| Compound | Symmetry | Method | Volume [Å³ per atom] | experiment |
|---|---|---|---|---|
| Zr3TaC4 | Cmmm | r2SCAN | 12.5 | - |
| La8P3Se5 | R-3m | r2SCAN+rVV10 | 28.0 | - |
| Ru4FeV3 | R-3m | r2SCAN | 13.3 | - |
| Ru6Ti5Zr | Immm | r2SCAN | 14.9 | - |
| BaLiSbSe3 | Pbam | r2SCAN+rVV10 | 29.3 | volume 29.05 Å³/atom (293 K, diffraction) |
| ScAu2In | Fm-3m | r2SCAN | 19.1 | volume 18.73 Å³/atom (diffraction) |
| CaLa3Co2O8 | Cm | r2SCAN+U | 13.2 | - |
| Al5Ag3 | Amm2 | r2SCAN | 16.4 | - |
| Zn4Mg7La3 | C2/m | r2SCAN | 23.7 | - |
| LiNaRbBr3 | C2/m | r2SCAN+rVV10 | 29.7 | - |
| CsNaZn2Br6 | C2/c | r2SCAN+rVV10 | 36.5 | - |
| C30H28N6NiO4S2 | P-1 | r2SCAN+rVV10 | 9.5 | - |